| formula | space group | system | theory | remark | result | experimental value |
|---|---|---|---|---|---|---|
| Cu3Mn3BiSb2 | P3m1 | - | SevenNet-0 (machine-learned potential) | - | Hill shear modulus 16.86 GPa; isotropic Young's modulus in the Voigt–Reuss–Hill (VRH) scheme 46.99 GPa; stiffness matrix element C11 99.25 GPa; stiffness matrix element C12 63.51 GPa; stiffness matrix element C13 60.41 GPa; stiffness matrix element C33 93.83 GPa | - |
| D03 Mn3Si | - | - | DFT (PBEsol) | doubtful | cell volume per atom 10.8 Å³ per atom | volume 11.67 Å³/atom (diffraction) |
| RuIrNi | P3m1 | - | DFT (PBE) | - | ρ_calc 14.68 g/cm3; ⟨dNN⟩ 2.608 angstrom; cell parameter a 2.681 angstrom; lattice constant c 6.397 angstrom; mean Ir-site bond distance (CN = 12) 2.669 angstrom | - |
| Se | C2/m | at 4.5 GPa | DFT (PBEsol) | - | cell volume per atom 20.6 Å³ per atom | Se (P21/c) at ambient pressure: volume 30.13 Å³/atom (diffraction) |
| Rb4Mg3NiF12 | Cmmm | - | PBE+U | - | cell parameter a 8.247 angstrom; unit-cell parameter b 16.49 angstrom; lattice constant c 4.127 angstrom | - |
| Ag2SnCl6 | Fm-3m | - | DFT (PBE) | doubtful | hole effective mass mh* harmonically averaged over directions 1.450 m_0 | - |
| CoAg2Cu2 | R3m | +1% biaxial strain in the (0001) plane | DFT (PBEsol) | - | average DOS within approximately ±0.2 eV of the Fermi level 0.630 states/eV per atom; spin polarisation in the vicinity of the Fermi level -52.43 %; largest on-site spin moment 1.663 μ_B; average in-plane stress (σxx + σyy)/2 (tensile > 0) 2.642 GPa | - |
| InGa4AlAs6 | P3m1 | - | DFT (PBE) | - | ρ_calc 4.875 g/cm3; ⟨dNN⟩ 2.508 angstrom; cell parameter a 4.102 angstrom; lattice constant c 20.34 angstrom; mean As-site bond distance (CN = 4) 2.523 angstrom | - |